Calculated properties

When unstrained TaMoN (P4/nmm) is measured, the volume is 12.34 Å³/atom (diffraction). At the MACE-MPA-0 (machine-learned potential) level, the tantalum molybdenum nitride TaMoN (P4/nmm) ((110)-plane biaxial strain: -0.75%) shows an average volume per atom of 12 Å³/atom.
According to SevenNet-l3i5 (machine-learned potential), Co3Pt2Pd (P4/mmm) has an elastic stiffness c44 of 98.65 GPa.
At the PBEsol+D3(BJ) level, ordered MgS₀.₅Se₀.₅ (R3̄m) ((112̄0)-plane biaxial strain: +2.4%) (remark: without LO-TO splitting) shows an ω_max(Γ) of 353 cm⁻¹.
At the RPBE level, the barium zirconium titanium oxide Ba₂ZrTiO₆ (P4/mmm) shows an effective mass of electrons of 0.65 m_e.
According to vdW-DF, manganese(II) selenide (MnSe) (R3̄m) has a largest single-site spin moment (m_max) of 4.354 Bohr magnetons.
At the PBEsol level, the strontium calcium hafnium oxide SrCaHf₂O₆ (P4/mmm) shows a formation energy from the elements of -3.4 eV atom⁻¹.
At the PBEsol level, Ti2NbMoAl12 (Pmmm) (-1.5% biaxial strain in the (100) plane) shows a length of lattice vector a of 3.839 Å, a b of 7.488 Å, a unit cell dimension c of 8.385 Å, a ρ of 4.190 g/cm^3, a mean nearest-neighbour distance of 2.677 Å and a smallest first-neighbour distance of titanium of 2.676 Å.
According to r2SCAN, W₃MoGeSi₇ (Cm) ((001)-plane biaxial strain: +2.4%) has a length of lattice vector a of 12.77 Å, a b of 3.302 Å, a unit cell dimension c of 8.437 Å, a ρ of 8.955 g/cm^3, a mean nearest-neighbour distance of 2.596 Å and a smallest first-neighbour distance of tungsten of 2.601 Å.